Crystal & Symmetry & System & Method & Result & measured \\
\hline
HfBa2Se4 & No. 139 & - & a learned potential, harmonic, on a structure that the potential relaxed and DFT didn't & lowest Γ-point optical phonon frequency from a machine-learned potential (negative if imaginary) 35 cm⁻¹; MLIP highest zone-center phonon frequency without the non-analytical correction 246 cm⁻¹; MLIP-predicted frequency of the softest cell-doubling mode (negative for an unstable mode) -33 cm⁻¹; MLIP minimum phonon frequency ω_min (negative if imaginary, otherwise 0) -33 cm⁻¹; phonon ω_max (MLIP) 295 cm⁻¹ & - \\
V3Zr4P5O28 & No. 148 & - & a learned potential, harmonic, on a structure that the potential relaxed and DFT didn't & lowest Γ-point optical phonon frequency from a machine-learned potential (negative if imaginary) -29 cm⁻¹; MLIP highest zone-center phonon frequency without the non-analytical correction 1245 cm⁻¹; MLIP minimum phonon frequency ω_min (negative if imaginary, otherwise 0) -29 cm⁻¹; phonon ω_max (MLIP) 1245 cm⁻¹ & - \\
Na3PO4 & Cmc21 & - & a learned potential, harmonic, on a structure that the potential relaxed and DFT didn't & lowest Γ-point optical phonon frequency from a machine-learned potential (negative if imaginary) -101 cm⁻¹; MLIP highest zone-center phonon frequency without the non-analytical correction 1092 cm⁻¹; MLIP-predicted frequency of the softest cell-doubling mode (negative for an unstable mode) -96 cm⁻¹; MLIP minimum phonon frequency ω_min (negative if imaginary, otherwise 0) -101 cm⁻¹; phonon ω_max (MLIP) 1118 cm⁻¹ & - \\
BaAuHS & R3m & element: Ba & a learned potential, harmonic, on a structure that the potential relaxed and DFT didn't & lowest Γ-point optical phonon frequency from a machine-learned potential (negative if imaginary) 75 cm⁻¹; MLIP highest zone-center phonon frequency without the non-analytical correction 2062 cm⁻¹; MLIP-predicted frequency of the softest cell-doubling mode (negative for an unstable mode) 3 cm⁻¹; MLIP minimum phonon frequency ω_min (negative if imaginary, otherwise 0) 0 cm⁻¹; phonon ω_max (MLIP) 2086 cm⁻¹; average phonon frequency from a machine-learning interatomic potential 382 cm⁻¹ & - \\
YKTe2 & No. 166 & element: Te & a learned potential, harmonic, on a structure that the potential relaxed and DFT didn't & lowest Γ-point optical phonon frequency from a machine-learned potential (negative if imaginary) 96 cm⁻¹; MLIP highest zone-center phonon frequency without the non-analytical correction 192 cm⁻¹; MLIP-predicted frequency of the softest cell-doubling mode (negative for an unstable mode) 34 cm⁻¹; MLIP minimum phonon frequency ω_min (negative if imaginary, otherwise 0) 0 cm⁻¹; phonon ω_max (MLIP) 202 cm⁻¹; average phonon frequency from a machine-learning interatomic potential 110 cm⁻¹ & - \\
potassium lithium tungstate & No. 9 & element: O & a learned potential, harmonic, on a structure that the potential relaxed and DFT didn't & lowest Γ-point optical phonon frequency from a machine-learned potential (negative if imaginary) 44 cm⁻¹; MLIP highest zone-center phonon frequency without the non-analytical correction 955 cm⁻¹; MLIP-predicted frequency of the softest cell-doubling mode (negative for an unstable mode) 30 cm⁻¹; MLIP minimum phonon frequency ω_min (negative if imaginary, otherwise 0) 0 cm⁻¹; phonon ω_max (MLIP) 958 cm⁻¹; average phonon frequency from a machine-learning interatomic potential 359 cm⁻¹ & - \\
NaRb3Si2O6 & No. 7 & - & a learned potential, harmonic, on a structure that the potential relaxed and DFT didn't & lowest Γ-point optical phonon frequency from a machine-learned potential (negative if imaginary) -34 cm⁻¹; MLIP highest zone-center phonon frequency without the non-analytical correction 1101 cm⁻¹; MLIP-predicted frequency of the softest cell-doubling mode (negative for an unstable mode) -47 cm⁻¹; MLIP minimum phonon frequency ω_min (negative if imaginary, otherwise 0) -47 cm⁻¹; phonon ω_max (MLIP) 1106 cm⁻¹ & - \\
InNi2Y & No. 225 & - & a learned potential, harmonic, on a structure that the potential relaxed and DFT didn't & lowest Γ-point optical phonon frequency from a machine-learned potential (negative if imaginary) 111 cm⁻¹; MLIP highest zone-center phonon frequency without the non-analytical correction 207 cm⁻¹; MLIP-predicted frequency of the softest cell-doubling mode (negative for an unstable mode) 70 cm⁻¹; MLIP minimum phonon frequency ω_min (negative if imaginary, otherwise 0) 0 cm⁻¹; phonon ω_max (MLIP) 207 cm⁻¹; average phonon frequency from a machine-learning interatomic potential 135 cm⁻¹ & - \\
CuAuTe & Cmcm & element: Te & a learned potential, harmonic, on a structure that the potential relaxed and DFT didn't & lowest Γ-point optical phonon frequency from a machine-learned potential (negative if imaginary) 32 cm⁻¹; MLIP highest zone-center phonon frequency without the non-analytical correction 213 cm⁻¹; MLIP-predicted frequency of the softest cell-doubling mode (negative for an unstable mode) -11 cm⁻¹; MLIP minimum phonon frequency ω_min (negative if imaginary, otherwise 0) -11 cm⁻¹; phonon ω_max (MLIP) 223 cm⁻¹ & - \\
GaAgCs2F6 & No. 225 & - & a learned potential, harmonic, on a structure that the potential relaxed and DFT didn't & lowest Γ-point optical phonon frequency from a machine-learned potential (negative if imaginary) 79 cm⁻¹; MLIP highest zone-center phonon frequency without the non-analytical correction 545 cm⁻¹; MLIP-predicted frequency of the softest cell-doubling mode (negative for an unstable mode) 48 cm⁻¹; MLIP minimum phonon frequency ω_min (negative if imaginary, otherwise 0) 0 cm⁻¹; phonon ω_max (MLIP) 545 cm⁻¹; average phonon frequency from a machine-learning interatomic potential 210 cm⁻¹ & - \\
Au3V8Li2H7 & No. 119 & element: H & a learned potential, harmonic, on a structure that the potential relaxed and DFT didn't & lowest Γ-point optical phonon frequency from a machine-learned potential (negative if imaginary) 37 cm⁻¹; MLIP highest zone-center phonon frequency without the non-analytical correction 1564 cm⁻¹; MLIP-predicted frequency of the softest cell-doubling mode (negative for an unstable mode) 8 cm⁻¹; MLIP minimum phonon frequency ω_min (negative if imaginary, otherwise 0) 0 cm⁻¹; phonon ω_max (MLIP) 1575 cm⁻¹; average phonon frequency from a machine-learning interatomic potential 610 cm⁻¹ & - \\
LiYCSe & C2/m & - & a learned potential, harmonic, on a structure that the potential relaxed and DFT didn't & lowest Γ-point optical phonon frequency from a machine-learned potential (negative if imaginary) 83 cm⁻¹; MLIP highest zone-center phonon frequency without the non-analytical correction 1497 cm⁻¹; MLIP-predicted frequency of the softest cell-doubling mode (negative for an unstable mode) 41 cm⁻¹; MLIP minimum phonon frequency ω_min (negative if imaginary, otherwise 0) 0 cm⁻¹; phonon ω_max (MLIP) 1497 cm⁻¹; average phonon frequency from a machine-learning interatomic potential 304 cm⁻¹ & - \\
Na2TiH4Si2O9 & C2 & - & a learned potential, harmonic, on a structure that the potential relaxed and DFT didn't & lowest Γ-point optical phonon frequency from a machine-learned potential (negative if imaginary) 55 cm⁻¹; MLIP highest zone-center phonon frequency without the non-analytical correction 3790 cm⁻¹; MLIP-predicted frequency of the softest cell-doubling mode (negative for an unstable mode) -60 cm⁻¹; MLIP minimum phonon frequency ω_min (negative if imaginary, otherwise 0) -60 cm⁻¹; phonon ω_max (MLIP) 3791 cm⁻¹ & - \\
KRb2CsSe2 & No. 63 & element: Cs & a learned potential, harmonic, on a structure that the potential relaxed and DFT didn't & lowest Γ-point optical phonon frequency from a machine-learned potential (negative if imaginary) -2 cm⁻¹; MLIP highest zone-center phonon frequency without the non-analytical correction 184 cm⁻¹; MLIP-predicted frequency of the softest cell-doubling mode (negative for an unstable mode) -20 cm⁻¹; MLIP minimum phonon frequency ω_min (negative if imaginary, otherwise 0) -20 cm⁻¹; phonon ω_max (MLIP) 194 cm⁻¹ & - \\
antiperovskite Sr3SbN & - & element: Sr & PET-MAD, harmonic (on a structure that the potential relaxed and DFT didn't) & lowest Γ-point optical phonon frequency from a machine-learned potential (negative if imaginary) 80 cm⁻¹; MLIP highest zone-center phonon frequency without the non-analytical correction 252 cm⁻¹; MLIP-predicted frequency of the softest cell-doubling mode (negative for an unstable mode) 25 cm⁻¹; MLIP minimum phonon frequency ω_min (negative if imaginary, otherwise 0) 0 cm⁻¹; phonon ω_max (MLIP) 434 cm⁻¹; average phonon frequency from a machine-learning interatomic potential 147 cm⁻¹ & - \\
AlBe3AgS5 & No. 160 & - & a learned potential, harmonic, on a structure that the potential relaxed and DFT didn't & lowest Γ-point optical phonon frequency from a machine-learned potential (negative if imaginary) -21 cm⁻¹; MLIP highest zone-center phonon frequency without the non-analytical correction 642 cm⁻¹; MLIP-predicted frequency of the softest cell-doubling mode (negative for an unstable mode) -22 cm⁻¹; MLIP minimum phonon frequency ω_min (negative if imaginary, otherwise 0) -22 cm⁻¹; phonon ω_max (MLIP) 674 cm⁻¹ & - \\
CuTl2LiS2 & No. 115 & element: Cu & a learned potential, harmonic, on a structure that the potential relaxed and DFT didn't & lowest Γ-point optical phonon frequency from a machine-learned potential (negative if imaginary) 32 cm⁻¹; MLIP highest zone-center phonon frequency without the non-analytical correction 399 cm⁻¹; MLIP-predicted frequency of the softest cell-doubling mode (negative for an unstable mode) 19 cm⁻¹; MLIP minimum phonon frequency ω_min (negative if imaginary, otherwise 0) 0 cm⁻¹; phonon ω_max (MLIP) 416 cm⁻¹; average phonon frequency from a machine-learning interatomic potential 161 cm⁻¹ & - \\
IrNiLi2H6 & No. 225 & element: H & a learned potential, harmonic, on a structure that the potential relaxed and DFT didn't & lowest Γ-point optical phonon frequency from a machine-learned potential (negative if imaginary) -195 cm⁻¹; MLIP highest zone-center phonon frequency without the non-analytical correction 2152 cm⁻¹; MLIP-predicted frequency of the softest cell-doubling mode (negative for an unstable mode) -185 cm⁻¹; MLIP minimum phonon frequency ω_min (negative if imaginary, otherwise 0) -195 cm⁻¹; phonon ω_max (MLIP) 2153 cm⁻¹ & - \\
Zn2NaRbP2 & No. 51 & element: Na & PET-MAD, harmonic (on a structure that the potential relaxed and DFT didn't) & lowest Γ-point optical phonon frequency from a machine-learned potential (negative if imaginary) 42 cm⁻¹; MLIP highest zone-center phonon frequency without the non-analytical correction 357 cm⁻¹; MLIP-predicted frequency of the softest cell-doubling mode (negative for an unstable mode) 22 cm⁻¹; MLIP minimum phonon frequency ω_min (negative if imaginary, otherwise 0) 0 cm⁻¹; phonon ω_max (MLIP) 379 cm⁻¹; average phonon frequency from a machine-learning interatomic potential 167 cm⁻¹ & - \\
InMgLi & No. 62 & - & a learned potential, harmonic, on a structure that the potential relaxed and DFT didn't & lowest Γ-point optical phonon frequency from a machine-learned potential (negative if imaginary) 61 cm⁻¹; MLIP highest zone-center phonon frequency without the non-analytical correction 327 cm⁻¹; MLIP-predicted frequency of the softest cell-doubling mode (negative for an unstable mode) 36 cm⁻¹; MLIP minimum phonon frequency ω_min (negative if imaginary, otherwise 0) 0 cm⁻¹; phonon ω_max (MLIP) 328 cm⁻¹; average phonon frequency from a machine-learning interatomic potential 182 cm⁻¹ & - \\
Tl2PtBr4 & P4/mmm & - & a learned potential, harmonic, on a structure that the potential relaxed and DFT didn't & lowest Γ-point optical phonon frequency from a machine-learned potential (negative if imaginary) 40 cm⁻¹; MLIP highest zone-center phonon frequency without the non-analytical correction 234 cm⁻¹; MLIP-predicted frequency of the softest cell-doubling mode (negative for an unstable mode) 17 cm⁻¹; MLIP minimum phonon frequency ω_min (negative if imaginary, otherwise 0) 0 cm⁻¹; phonon ω_max (MLIP) 239 cm⁻¹; average phonon frequency from a machine-learning interatomic potential 96 cm⁻¹ & - \\
ZrH3 & Pm-3n & element: H & a learned potential, harmonic, on a structure that the potential relaxed and DFT didn't & lowest Γ-point optical phonon frequency from a machine-learned potential (negative if imaginary) 210 cm⁻¹; MLIP highest zone-center phonon frequency without the non-analytical correction 1383 cm⁻¹; MLIP-predicted frequency of the softest cell-doubling mode (negative for an unstable mode) -32 cm⁻¹; MLIP minimum phonon frequency ω_min (negative if imaginary, otherwise 0) -32 cm⁻¹; phonon ω_max (MLIP) 1383 cm⁻¹ & - \\
Ca2MgWO6 & R3 & - & a learned potential, harmonic, on a structure that the potential relaxed and DFT didn't & lowest Γ-point optical phonon frequency from a machine-learned potential (negative if imaginary) 30 cm⁻¹; MLIP highest zone-center phonon frequency without the non-analytical correction 863 cm⁻¹; MLIP-predicted frequency of the softest cell-doubling mode (negative for an unstable mode) 58 cm⁻¹; MLIP minimum phonon frequency ω_min (negative if imaginary, otherwise 0) 0 cm⁻¹; phonon ω_max (MLIP) 866 cm⁻¹; average phonon frequency from a machine-learning interatomic potential 356 cm⁻¹ & Ca2MgWO6 (P21/c): highest zone-centre phonon = 836 cm⁻¹ (powder, Raman) \\
sodium aluminum tetrafluoride & No. 57 & - & a learned potential, harmonic, on a structure that the potential relaxed and DFT didn't & lowest Γ-point optical phonon frequency from a machine-learned potential (negative if imaginary) -24 cm⁻¹; MLIP highest zone-center phonon frequency without the non-analytical correction 756 cm⁻¹; MLIP-predicted frequency of the softest cell-doubling mode (negative for an unstable mode) -34 cm⁻¹; MLIP minimum phonon frequency ω_min (negative if imaginary, otherwise 0) -34 cm⁻¹; phonon ω_max (MLIP) 851 cm⁻¹ & - \\